CaAg6Ga4 (P-6m2) by r2SCAN meta-GGA → formation energy -0.12 eV atom⁻¹
HfS2Cl2 (C2/m), 2D form, layer count 1 by SevenNet-0 (machine-learned potential) (remark: doubtful: it includes the strain energy of another functional's geometry) → formation energy -1.41 eV atom⁻¹
Al2GeTe (I-42d) by r2SCAN meta-GGA → formation energy -0.27 eV atom⁻¹
Fe2Rh4Pt3 (C2/m) by MACE-MPA-0 (machine-learned potential) (remark: not the ground state) → formation energy -0.09 eV atom⁻¹
Zr2MoCu (P4/mmm) by MACE-MPA-0 (machine-learned potential) → formation energy -0.11 eV atom⁻¹
YLu3Cu4C4 (I-42m) by r2SCAN+SOC → formation energy -0.32 eV atom⁻¹
Pd6AuSn (P-6m2) by PET-MAD-S 1.6 (machine-learned potential) → formation energy -0.27 eV atom⁻¹
La2Rh2Ga (Cmce) by r2SCAN meta-GGA → formation energy -0.85 eV atom⁻¹
Bi2WO6 (Aea2) by optB88-vdW (remark: doubtful: it includes the strain energy of another functional's geometry) → formation energy -1.96 eV atom⁻¹ [expt.: Bi2WO6 (Pca21): formation enthalpy = -1441 kJ/mol (oxide-melt solution calorimetry)]
Ti2Mo2Ru (I4/mmm) by PET-MAD-S 1.6 (machine-learned potential) → formation energy -0.46 eV atom⁻¹
Sc6In2N (Fm-3m) by r2SCAN-L (remark: doubtful: it includes the strain energy of another functional's geometry) → formation energy -0.77 eV atom⁻¹
CrIr2Pd (R-3m) by PET-OMat-S (machine-learned potential) → formation energy -0.10 eV atom⁻¹
ZrWO4 (I41/amd) by r2SCAN+rVV10 → formation energy -2.65 eV atom⁻¹
MoSi2-type Au2Al (I4/mmm) by MACE-MPA-0 (machine-learned potential) → formation energy -0.31 eV atom⁻¹ [expt.: Au2Al (γ): formation enthalpy = -104.7 kJ/mol]
Ta3NbS10 (P1) by GGA-PBEsol → formation energy -0.78 eV atom⁻¹
ordered SnSSe0.5Te0.5 (Pm), 2D form, layer count 1 by PBEsol+D3(BJ) (remark: doubtful: it includes the strain energy of another functional's geometry) → formation energy -0.22 eV atom⁻¹